| Formula | Method | Bulk modulus B [GPa] | expt. |
|---|---|---|---|
| chalcopyrite silver gallium ditelluride | SevenNet-l3i5 (machine-learned potential) | 38 | bulk modulus = 41.21 GPa (powder) |